Calculated properties

compound & symmetry & functional & volume [Å³/atom] & expt. \\
\hline
AlB2-type YB2 & - & r2SCAN & 12.2 & volume = 11.98 Å³/atom (diffraction) \\
NASICON LiTi2(PO4)3 & - & r²SCAN+rVV10 & 12.1 & volume = 12.11 Å³/atom (diffraction) \\
matlockite-type CaBrF & - & r²SCAN+rVV10 & 19.8 & - \\
tetragonal K4Ba5W7O28 & P-4, No. 81 & r2SCAN & 17.7 & - \\
monoclinic KAsS2 & Cc, No. 9 & r²SCAN+rVV10 & 30.7 & - \\
hexagonal Sc2AsSe & P6_3/mmc, No. 194 & r2SCAN & 20.6 & - \\
cubic LuMgRh2 & Fm-3m, No. 225 & r²SCAN+rVV10 & 16.5 & - \\
NiBeSi & F-43m & r2SCAN & 11.8 & - \\